At the PET-OMat-S (machine-learned potential) level, Ba2TiMoO6 (No. 225) (remark: without LO-TO splitting) shows a highest optical phonon frequency at Γ of 722 cm⁻¹.
According to LDA, ordered Ge0.375Si0.625 (No. 38) has a volume per atom of 21 Å3/atom.
According to PBEsol, a sheet of ScBCO (on the lattice of InBCO) (remark: doubtful) has an IP of 4.7 eV.
At the PBE level, ordered NbW0.5Mo0.5 (No. 10) shows an average DOS within approximately ±0.2 eV of the Fermi level of 0.576 states/eV per atom and a mean Fermi speed of 6.811 10⁵ m/s.
At the revPBE level, ordered InP0.5As0.5 (No. 115) (+3% biaxial strain in the (001) plane) shows an E(ε) − E(0) of 10.38 meV/atom and a half-trace of the in-plane stress tensor (compression negative) of 2.034 GPa.
At the PBE level, InBP2 (No. 115) shows a bulk modulus B of 93 GPa.
At the r2SCAN level, L10 NiPt (spins alternating (110) planes) shows a magnetization M of 0.0 μ_B/atom. Experiment gives Ni0.5Pt0.5 (alloy, Fm-3m) a saturation moment per atom of 0.22 μB (average moment per atom).
At the rigid-ion Morse (force field) level, Ba2TiSnO6 (No. 123) (at 4 GPa) shows a volume per atom of 13 Å3/atom.
According to LDA, GeSc2SeTe3 (Imm2) (-1.5% uniaxial strain along [010]) has a first-shell Ge bond distance (max.) of 3.113 angstrom and an average Poisson strain of 0.179 %.
At the PBEsol level, CsCu2Br3 (No. 63) (at 3 GPa) (remark: without LO-TO splitting) shows a highest optical phonon frequency at Γ of 217 cm⁻¹.
At the PBE level, V2AlO4 (No. 141) (-1% biaxial strain in the (001) plane) shows a highest spin moment of any atom of 1.621 Bohr magnetons, an E(ε) − E(0) of 2.248 meV/atom and a half-trace of the in-plane stress tensor (compression negative) of -3.606 GPa.
At the PBE level, Y2CaSe4 (No. 227) shows a harmonic mean of the directional hole effective masses of 0.698 mₑ, an arithmetic mean of the Voigt and Reuss shear moduli of 11.17 GPa, an E_VRH of 31.10 GPa, an elastic stiffness coefficient c11 of 54.99 GPa and an elastic stiffness coefficient c12 of 44.82 GPa.
At the PET-MAD-S 1.6+D3(BJ) (machine-learned potential) level, ordered In0.5Ga0.5S0.5Te0.25Se0.25 (No. 156) shows a volume per atom of 27 Å3/atom.
According to PET-OMAD-S (machine-learned potential), Ta2Al3C4 (No. 194) has a bulk modulus B of 214 GPa.
At the PBEsol level, wurtzite-derived ZnSiN2 (-0.5% biaxial strain in the (001) plane) (remark: doubtful) shows a harmonic mean of the directional hole effective masses of 1.160 mₑ.
According to LDA, K4CdP2 (No. 166) (+3% uniaxial strain along [0001]) has a volume per atom of 34 Å3/atom.
At the r2SCAN level, Pd3Sn (No. 187) shows a computed E_g of 0.0 eV.
According to PBE, BaMn2As2 (No. 139) (spins alternating (100) planes) has a computed E_g of 0.0 eV. When BaMn2As2 (I4/mmm) is measured, the band gap is 0.86 eV (single crystal, infrared transmission).
According to WC, Fe2CoPd5 (No. 123) (+0.75% biaxial strain in the (100) plane) has a magnetization M of 1.2 μ_B/atom.
According to PBE, NbWS4 (P-6m2) (+4.5% biaxial strain in the (0001) plane, other dimensions held) has an average DOS within approximately ±0.2 eV of the Fermi level of 0.484 states/eV per atom.
According to PBE, Cu3HgC (No. 221) (+2.4% biaxial strain in the (001) plane) has a lowest zone-center optical phonon frequency (negative if imaginary) of 70.78 cm⁻¹.
At the PBE+U level, LiV4Cd3O12 (R-3) shows a cell length a of 10.74 angstrom and a unit-cell parameter c of 6.641 angstrom.
At the PET-OMat-S (machine-learned potential) level, Co2Ni3Si10 (No. 139) (-4.5% biaxial strain in the (001) plane, other dimensions held) shows an E(ε) − E(0) of 64.36 meV/atom and a half-trace of the in-plane stress tensor (compression negative) of -19.60 GPa.
According to MACE-MPA-0 (machine-learned potential), MgHg2ZnSe4 (Pmm2) has a volume per atom of 28 Å3/atom.
At the PBE level, FeCo7 (No. 123) shows an enthalpy of formation of 0.0 eV atom⁻¹.
According to GW (G₀W₀@PBE), InAlP2 (P3m1) has a computed E_g of 2.1 eV. Experiment gives Al0.5In0.5P (alloy, F-43m) a smallest direct gap of 2.61 eV (film, 6e+17 carriers per cm³, p-type cladding layer in laser structure, photoreflectance).
At the CHGNet 0.3.0 (machine-learned potential) level, Y3AlO6 (No. 146) (+1.6% biaxial strain in the (0001) plane, other dimensions held) shows an E(ε) − E(0) of 7.816 meV/atom and a half-trace of the in-plane stress tensor (compression negative) of 5.952 GPa.
According to PBE+D3(BJ), 3R-MoS2 (+0.8% uniaxial strain along [11-20]) has an average Poisson strain of -0.180 %.
According to CHGNet 0.3.0 (machine-learned potential), GeSi3O8 (P2/m) (+2% biaxial strain in the (010) plane) has a volume per atom of 9 Å3/atom.
At the SevenNet-0 (machine-learned potential) level, BAl3As3Sb (No. 46) (remark: without LO-TO splitting) shows a highest optical phonon frequency at Γ of 569 cm⁻¹.
According to MACE-MPA-0 (machine-learned potential), NbMoCSi (No. 156) has a lowest zone-center optical phonon frequency (negative if imaginary) of 119.0 cm⁻¹.
According to PBE, Pt10In2CS (No. 47) has an average DOS within approximately ±0.4 eV of the Fermi level of 0.394 states/eV per atom.